crystal  space group  system  experimental value  method  mean atomic volume [A^3/atom]
anhydrite (CaSO4)  Cmcm  -  volume 12.76 Å³/atom (diffraction)  r2SCAN  12.7
rhombohedral In$_3$Se  R-3m, no. 166  -  -  r2SCAN  26.7
rhombohedral B$_2$AsSb  R3m, no. 160  (0001)-plane biaxial strain: +0.8%  -  r2SCAN  16.2
YNiCuSi2  I-4m2  -  -  r2SCAN+rVV10  15.0
NaLuPo2  R-3m  +2.4% uniaxial strain along [11-20]  -  PET-MAD-S 1.6 (machine-learned potential)  32.7
tetragonal Cs$_2$PbCl$_2$At$_2$  I4/mmm, no. 139  +1% axial strain in the [110] direction  -  LDA  41.2
Nb3V3C5N  P4/mmm  -  -  HSE06  9.9
monoclinic Cu$_2$B$_2$S$_3$Se  C2, no. 5  (001)-plane biaxial strain: +2%  -  PBEsol  14.7
trigonal Sn$_2$PtS$_3$Se$_3$  P3m1, no. 156  -  -  HSE06+D3(BJ)  21.5
InSbS4  P2/m  -1% uniaxial strain along [010]  -  HSE06+D3  23.2
tetragonal LiMnBr$_4$  I-4, no. 82  -  -  PET-OMat-S (machine-learned potential)  34.6
RbScSe2  R-3m  -  -  r2SCAN  27.6